{"compound": "MgLaIrGe2", "space_group": "I-4m2", "system": "(100) surface, 8.3 Å film", "method": "BEEF-vdW", "work function [eV]": 3.61}
{"compound": "Y₂IrIn", "space_group": "P4/mmm, tetragonal", "system": "mercury replacing indium (Hg(In)), 1 out of 8", "method": "GGA-PBEsol", "density of states within about 0.4 eV of the Fermi level [states/eV per atom]": 0.585}
{"compound": "Sc₄GeS₃ (1 0 0) surface", "space_group": "I4/mmm, tetragonal", "system": "7.8 Å slab", "method": "r²SCAN", "work function [eV]": 3.20}
{"compound": "B2 KF", "method": "evGW0@r²SCAN", "calculated widest gap near the Fermi level [eV]": 10.74, "calculated gap between filled and empty levels [eV]": 10.74, "lab value": "KF (Fm-3m): optical gap 9.8 eV (lowest absorption peak)"}
{"compound": "Zr₂RuGa₈", "space_group": "P4/mmm, tetragonal", "system": "tin replacing gallium (Sn(Ga)) (site 2 of 3), 1 out of 32", "method": "r²SCAN", "density of states within about 0.4 eV of the Fermi level [states/eV per atom]": 0.358}
{"compound": "Co₅GaBC", "space_group": "Imm2, orthorhombic", "method": "GGA-PBEsol", "density of states within about 0.4 eV of the Fermi level [states/eV per atom]": 0.877, "spin polarisation near the Fermi level [%]": -24.92, "shear modulus (Hill average) [GPa]": 101.9, "Young's modulus (Hill average) [GPa]": 268.4, "largest spin moment on one atom [μB]": 1.310, "energy of mixing from Co5GaB2 and Co5GaC2 in the Immm structure [meV/atom]": -1.911}
{"compound": "Al3NP2", "space_group": "P3m1", "system": "neutral N vacancy (4-fold site), 36-atom cell", "method": "r²SCAN0", "calculated gap between filled and empty levels [eV]": 0.981, "net spin moment of the cell [μB]": 1, "largest spin moment on one atom [μB]": 0.066}
{"compound": "GdO2", "space_group": "C2/m", "system": "(010) surface, 7.8 Å film", "method": "r²SCAN", "electron affinity [eV]": 1.09}